{"formula": "Ba4MgIn", "sg": "P4/mmm", "xc": "GGA-PBEsol", "bulk modulus [GPa]": 14}
{"formula": "CdAs2", "sg": "No. 98", "case": "W_Cd center, 1 in 8", "xc": "r²SCAN", "remark": "doubtful: the moment doesn't fit the electron count, so bands are partly filled on this k-mesh", "net spin moment of the cell [μB]": 1.862, "largest spin moment on one atom [μB]": 1.179}
{"formula": "rhombohedral LiNbO3", "sg": "No. 161", "case": "Ga_Nb center, 1 in 8", "xc": "r2SCAN-L", "net spin moment of the cell [μB]": 2, "largest spin moment on one atom [μB]": 0.485}
{"formula": "MnPdTe4", "case": "thin film exposing the (010) face, about 8 Å thick ({11-20} on the underlying hexagonal axes), with Cd for the outermost Mn", "xc": "GGA-PBEsol", "remark": "doubtful", "spin polarisation near the Fermi level [%]": -11.95}
{"formula": "In4Te3S", "sg": "Fmm2", "xc": "r²SCAN", "remark": "doubtful: the cell and its end members may not have kept one structure", "energy of mixing from InTe and InS in the I4/mcm structure [meV/atom]": 17.58}
{"formula": "NbWSnS6", "sg": "No. 8", "xc": "PET-MAD-S 1.6 (machine-learned potential)", "remark": "doubtful: it includes the strain energy of another functional's geometry", "formation energy [eV/atom]": -0.7}
{"formula": "Cu3GeO4", "sg": "No. 31", "xc": "r²SCAN", "density of states within about 0.4 eV of the Fermi level [states/eV per atom]": 0.316, "spin polarisation near the Fermi level [%]": -86.90, "largest spin moment on one atom [μB]": 0.353}
{"formula": "In5CP3N", "sg": "No. 8", "xc": "vdW-DF-cx", "remark": "doubtful: it includes the strain energy of another functional's geometry", "energy of mixing from In5CN4 and In5CP4 in the I4/m structure [meV/atom]": 64.08}
{"formula": "Pb2SnSe2Te", "sg": "No. 164", "case": "neutral V_Se center, 24-atom cell, from the pure elements", "xc": "GGA-PBEsol", "formation energy [eV]": 2.1}
{"formula": "Mn3Pt", "sg": "Pm-3m", "case": "(311) surface, 4.3 Å film", "xc": "HSEsol", "calculated band gap [eV]": 0.0, "measured": "bulk Mn3Pt (cubic L1_2, Pm-3m): band gap = 0 eV (metallic, no gap)"}
{"formula": "Sr2BaCd3Pb2Te8", "sg": "No. 12", "xc": "GGA-PBEsol", "formation energy [eV/atom]": -0.8}
{"formula": "WIr2Al", "sg": "P4/mmm", "case": "(110) surface, 6.0 Å film", "xc": "r2SCAN+SOC", "density of states within about 0.2 eV of the Fermi level [states/eV per atom]": 0.651}